formula & space group & system & theory & remark & result & experiment \\
\hline
MnCdSSe & R3m, #160 & under biaxial strain of -2% in the (0001) plane & DFT (PBEsol) & - & calculated band-gap energy 0.00 eV & - \\
TiO2-II & - & -0.5% strain applied along the [001] axis & Buckingham (force field) & - & V/N 10.0 A^3/atom & unstrained TiO2 (P42/mnm): volume = 10.41 Å³/atom (diffraction) \\
ZrSc2As2Se2 & Pmmm, #47 & - & DFT (PBE) & - & mean density of states in a window of roughly ±0.2 eV centred on EF 0.376 states/eV per atom & - \\
Zr2SSe3 & P-3m1, #164 & P-3m1 atomic arrangement with 12% mixed pairs & vdW-DF-cx & doubtful: it includes the strain energy of another functional's geometry & formation energy -1.44 eV per atom & - \\
GaMg2AgSe4 & Pmn21, #31 & - & DFT (r2SCAN) & - & d_max from Mg to its first coordination shell 2.578 angstrom & - \\
NiAs-type MoN & - & under biaxial strain of -0.5% in the (0001) plane & PET-OMAD-S (machine-learned potential) & - & strain-induced change in total energy 0.896 meV/atom; average of the two in-plane principal stresses (tension taken as positive) -2.961 GPa & - \\
CuAgLiS2 & C2/m, #12 & - & SevenNet-0 (machine-learned potential) & - & V/N 19.6 A^3/atom & - \\
rock-salt PbTe & Fm-3m & - & DFT (PBE) & - & V/N 35.4 A^3/atom & volume = 33.61 Å³/atom (298 K, diffraction) \\
PbSnBi2 & P3m1 & -0.75% biaxial strain in the (0001) plane & DFT (LDA) & doubtful & average Fermi velocity 5.800 10⁵ m/s & - \\
MgZn2O3 & Cmc21 & Cmc21 order with 33% unlike pairs & DFT (PBE) & doubtful: it includes the strain energy of another functional's geometry & relative energy vs. the Cmc21 ordering with 56% heteroatomic pairs 2.423 meV/atom & - \\
WSiC2 & P63mc & - & DFT (LDA) & - & mean density of states in a window of roughly ±0.2 eV centred on EF 0.359 states/eV per atom & - \\
2H-WSe2 & - & under biaxial strain of -3.6% in the (0001) plane & PBE+D3(BJ) & without LO-TO splitting & highest-frequency Γ mode without LO–TO splitting 314 1/cm & unstrained WSe2 (P63/mmc): highest zone-centre phonon = 310 cm⁻¹ (resonant Raman scattering) \\
FePtCo & I4mm, #107 & - & PET-OMat-S (machine-learned potential) & without LO-TO splitting & highest-frequency Γ mode without LO–TO splitting 244 1/cm & - \\
Mo2NbN3 & P-6m2, #187 & under biaxial strain of -1% in the (10-10) plane & DFT (PBEsol) & - & V/N 9.9 A^3/atom & - \\
AgIn & P2/m & - & DFT (PBE) & doubtful: it includes the strain energy of another functional's geometry & energy relative to the R-3m ordering -2.007 meV/atom & - \\
FePSe3 & R-3, #148 & under biaxial strain of -3.6% in the (0001) plane & PBE+D3(BJ) & doubtful & V/N 18.5 A^3/atom & unstrained FePSe3 (R3): volume = 22.43 Å³/atom (diffraction) \\
ScBi2FeO6 & R3 & - & DFT (r2SCAN) & - & maximum spin magnetic moment on a single atom 4.090 μB & - \\
NbBiBa2O6 & I4/m, #87 & - & MACE-MPA-0 (machine-learned potential) & - & V/N 16.4 A^3/atom & - \\
SnSiO4 & Pmn21 & +1% biaxial strain in the (001) plane & DFT (PBE) & - & V/N 10.3 A^3/atom & - \\
L12 Pd3La & Pm-3m, #221 & - & DFT (PBEsol) & - & V/N 18.0 A^3/atom & volume = 18.98 Å³/atom (diffraction) \\
Cd4CI4 & I4/mmm, #139 & - & LAK & doubtful: it includes the strain energy of another functional's geometry & formation energy 0.04 eV per atom & - \\
Si7C3Ge4 & R3m, #160 & under biaxial strain of -3% in the (0001) plane & DFT (PBE) & - & V/N 15.8 A^3/atom & - \\
ZnMgO2 & C2/m, #12 & P = 5 GPa & DFT (r2SCAN) & - & d_max from Zn to its first coordination shell 2.117 angstrom; volume change -2.612 % & - \\
Fe3MnN & P4/mmm, #123 & - & DFT (LDA) & - & net magnetization 1.80 μB/atom & - \\
ZrNBr & - & atomically thin sheet, both in-plane lattice constants changed by +2% & PET-OMAD-S+D3(BJ) (machine-learned potential) & - & strain-induced change in total energy 10.27 meV/atom; average in-plane stress (tensile positive) 4.205 N/m & - \\
In2CuPS2 & I-4m2, #119 & P = 6 GPa & hybrid DFT (HSE06) & - & calculated band-gap energy 1.24 eV & - \\
TiZrBa2O6 & P4mm, #99 & constrained to the Pb2ZrTiO6 lattice & DFT (LDA) & without LO-TO splitting & highest-frequency Γ mode without LO–TO splitting 722 1/cm & - \\
NbTaN & P3m1, #156 & - & PET-OMAD-S (machine-learned potential) & - & formation energy -0.97 eV per atom & - \\
Al3GaN4 & P-4m2, #115 & - & PBEsol+D3(BJ) & - & V/N 10.7 A^3/atom & - \\
Al2BiScO6 & P4/mmm, #123 & - & DFT (PBEsol) & - & effective mass of electrons 1.15 m0 & - \\
AlFe2W & Fm-3m, #225 & - & DFT (PBE) & not the ground state & V/N 12.6 A^3/atom & - \\
Al2B2N3Sb & Amm2, #38 & - & DFT (PBE) & - & V/N 14.6 A^3/atom & - \\